DFT (PBE) run on alpha-vanadia (Pmmn), (0 1 0) surface plane, t_film = 17.5 Å finished: electron affinity = 5.55 eV [experiment: V2O5 (Pmmn): electron affinity = 6.46 eV]
RPBE run on α-GeSe (Pnma), sheet, 2 layers finished: electron affinity = 3.37 eV [experiment: GeSe (Pnma): electron affinity = 4.27 eV (ionisation energy less the band gap)]
r2SCAN+D4 run on monoclinic CdBiO2Br (P2_1/m), (0 1 0) surface plane, t_film = 8.4 Å finished: electron affinity = 3.23 eV
HSE06@PBE run on tetragonal Ga2AlP3 (I-4m2), (1 0 0) surface plane, t_film = 3.9 Å finished: electron affinity = 3.45 eV
r2SCAN+D4 run on In3GaSe3S (Cm), sheet, 2 layers (remark: doubtful) finished: electron affinity = 4.39 eV
PW91 run on CuPt-ordered In2PAs, (11-20) surface plane, t_film = 6.3 Å finished: electron affinity = 4.50 eV
r2SCAN meta-GGA run on tetragonal In3Al2P5 (I-4m2), (1 0 0) surface plane, t_film = 8.1 Å finished: electron affinity = 4.06 eV
DFT-LDA run on rock-salt PbTe (Fm-3m), (001) surface, 13.1 Å film finished: electron affinity = 3.96 eV [experiment: PbTe (cubic, Fm-3m): electron affinity = 4.6 eV (298 K)]
DFT-LDA run on monoclinic Hf2ZrSe6 (C2/m), 2D sheet, 2-layer slab finished: electron affinity = 5.41 eV
HSE06@PBE run on rhombohedral GaTe (gallium(II) telluride) (R3m), 2D sheet, 3-layer slab (remark: doubtful) finished: electron affinity = 3.90 eV
DFT (PBEsol) run on rhombohedral LiGaTe2 (lithium gallium ditelluride) (R3m), (11-20) surface plane, t_film = 4.3 Å finished: electron affinity = 3.72 eV
rev-vdW-DF2 run on rhombohedral GeSb2Se4 (R3m), 2D sheet, layer count 1 (remark: doubtful) finished: electron affinity = 4.97 eV